[rev-vdW-DF2] trigonal FeMo2O8Rb (space group P-3m1): spin moment of Fe = 3.76 μB [observed: FeMo2O8Rb (P-3): ordered moment = 3.9 μB (for Fe)]
[BLYP] monoclinic F6GdK3 (space group P21/c): spin moment of Gd = 6.79 μB
[rVV10] rock-salt AgBr: isotropic shear modulus = 10.2 GPa, isotropic Young's modulus = 28.4 GPa, isotropic Poisson's ratio = 0.396, elastic constant C11 = 68.5 GPa, elastic constant C12 = 33.7 GPa, elastic constant C13 = 33.7 GPa [observed: shear modulus = 8.8 GPa, Young's modulus = 24.7 GPa, Poisson's ratio = 0.399, C11 = 56.1 GPa (NaCl type, single crystal, 300 K), C12 = 33 GPa (rock-salt, single crystal, 300 K)]
[DFT (r2SCAN)] wurtzite-stannite CdCu2GeS4 (space group Pmn21): calculated band gap = 0.79 eV [observed: band gap = 2.05 eV (orthorhombic wurtzite-like, quoted from earlier experiment)]
[PBE+D3] La5Si3 (space group I4/mcm): net moment = 0.00 μB per atom
[PBE+D3] rhombohedral Ir3La (space group R-3m): volume = 18.3 Å³ per atom
[r2SCAN+D4] wurtzite ZnS (space group P63mc): elastic constant C33 = 155 GPa, elastic constant C44 = 29.6 GPa, elastic constant C66 = 34.5 GPa [observed: C33 = 140.8 GPa, C44 = 29 GPa (single crystal, ultrasonic), C66 = 32.4 GPa]
[r2SCAN+D3] cubic Laves phase Co2Zr: energy of formation = -0.23 eV per atom [observed: formation enthalpy = -107 kJ/mol (298 K, direct synthesis calorimetry)]
[BEEF-vdW] orthorhombic CaMgSi (space group Pnma): lattice constant a = 7.472 Å, lattice constant b = 4.436 Å, lattice constant c = 8.318 Å [observed: a = 7.475, b = 4.427, c = 8.315 Å (296 K, diffraction, on the paper's own axes)]
[MS2] hexagonal BaMnO3 (space group P63mc): energy of formation = -2.55 eV per atom
[AM05] zinc-blende InP: volume = 25.5 Å³ per atom [observed: volume = 25.27 Å³/atom (diffraction)]
[PBE0] cubic C6Cr23 (space group Fm-3m): volume = 12.0 Å³ per atom [observed: volume = 10.41 Å³/atom (diffraction)]
[DFT (PBE)] zinc-blende GaSb (space group F-43m): isotropic shear modulus = 29.3 GPa, isotropic Young's modulus = 72.1 GPa, isotropic Poisson's ratio = 0.231, elastic constant C11 = 72.4 GPa, elastic constant C12 = 30.9 GPa, elastic constant C13 = 30.9 GPa [observed: shear modulus = 34.2 GPa (isotropic average of measured elastic constants), Young's modulus = 76 GPa (cubic, 298 K), Poisson's ratio = 0.248 (isotropic average of measured elastic constants), C11 = 88.5 GPa (single crystal, 298 K, adiabatic), C12 = 40.4 GPa (cubic, 298 K)]
[r2SCAN+rVV10] monoclinic NiPS3 (space group C2/m): volume = 18.5 Å³ per atom
[HSEsol] orthorhombic K4Nb2S11 (space group Pca21): volume = 25.7 Å³ per atom [observed: volume = 25.87 Å³/atom (293 K, diffraction)]
[r2SCAN+D4] RbSn2Br5 (space group I4/mcm): volume = 33.5 Å³ per atom